compound & space group & case & functional & remark & V/N [Å^3/atom] & expt. \\
\hline
HfZrTa4Mo2C6 & Pm & -1.5% biaxial strain in the (010) plane & r²SCAN & - & 12.2 & - \\
MgVO3 & #63 & -2% equibiaxial strain in (010) & PBEsol & - & 13.5 & unstrained MgVO3 (Cmmm): volume 13.88 Å³/atom (diffraction) \\
filled skutterudite CeRu4Sb12 & - & - & r2SCAN+rVV10 & - & 23.6 & - \\
PtCuAl6 & #123 & at a pressure of 12 GPa & EAM (force field) & - & 14.0 & - \\
AgCu3 & #12 & - & PET-MAD-S 1.6 (machine-learned potential) & - & 13.0 & - \\
Ba4ZrAgO8 & Cmmm & - & r²SCAN & - & 16.5 & - \\
In3GaP3Bi & #8 & - & r²SCAN & - & 27.0 & - \\
TiNb2NiCu6 & #99 & - & PBEsol & - & 13.0 & - \\
AsTe2 & #164 & - & PBEsol & - & 26.8 & - \\
zinc phosphide & #167 & - & TM & - & 16.2 & Zn3P2 (P42/nmc): volume 18.59 Å³/atom (diffraction) \\
LuBiO4 & #141 & - & r²SCAN & - & 15.0 & - \\
SbGa3Se4Te2 & #8 & [100] axis strained uniaxially by +1.6% & PET-MAD-S 1.6 (machine-learned potential) & - & 30.0 & - \\
NdCuSn3 & I4mm & - & HSE12 & not the ground state & 24.7 & - \\
TaMoRuCo4Rh & #38 & [100] axis strained uniaxially by +3% & r²SCAN & - & 12.6 & - \\
lanthanum zirconate & #12 & -1.5% equibiaxial strain in (001) & r²SCAN & - & 18.0 & unstrained La2Zr2O7 (Fd-3m): volume 14.26 Å³/atom (diffraction) \\
TaRuPt4 & F-43m & - & MS-B86bl & - & 15.8 & - \\
SiO2 & Cc & - & r²SCAN & - & 15.1 & volume 14.74 Å³/atom (diffraction) \\
ordered Zn2Sn0.5Si0.5O4 & #156 & - & rigid-ion Morse (force field) & - & 11.4 & - \\
In5GaP3Sb3 & #156 & - & r²SCAN & - & 29.4 & - \\
ScTaC2 & #59 & [100] axis strained uniaxially by -3% & PBEsol & - & 11.3 & - \\
TaV3Ni4 & #25 & - & PBEsol & - & 12.3 & - \\
Ta2Ru4NiIr & #123 & - & SevenNet-0 (machine-learned potential) & - & 14.6 & - \\
Bi2PbO5 & #36 & - & MACE-MPA-0 (machine-learned potential) & - & 17.0 & - \\
HfPdAgAl & #216 & - & HISS & - & 16.9 & - \\